formula & symmetry & case & functional & net spin moment [μ_B/atom] & observed \\
\hline
TiPd3Zn2 & P4/mmm & (101) surface, 11.0 Å film & PBEsol & 0.09 & - \\
SrEu2Ag6Si6 & Fmmm & - & PBEsol & 0.90 & - \\
intermetallic La₂Ir & - & slab model of the (10-10) surface, thickness ≈ 11 Å, Ce substituted for the outermost La & PBEsol & 0.23 & - \\
Eu₂Zn₄Si₃Ge & Amm2 & - & HSE06 & 1.40 & - \\
gadolinium gallium oxide (Gd₃GaO) & Pm-3m & - & r2SCAN & 4.47 & - \\
rubidium lithium rhodium fluoride (RbLiRhF₆) & P312 & - & PBEsol & 0.11 & - \\
intermetallic FeCoNi & - & slab model of the (001) surface, ≈11-Å-thick layer with the outermost Fe substituted by Mn, indices in the ordered crystal's lattice basis & HISS & 2.06 & - \\
MnPt5P & P4/mmm & - & r2SCAN & 0.68 & saturation moment per atom = 0.6414 μB (layered tetragonal, single crystal, in a saturating field, 2 K, magnetisation) \\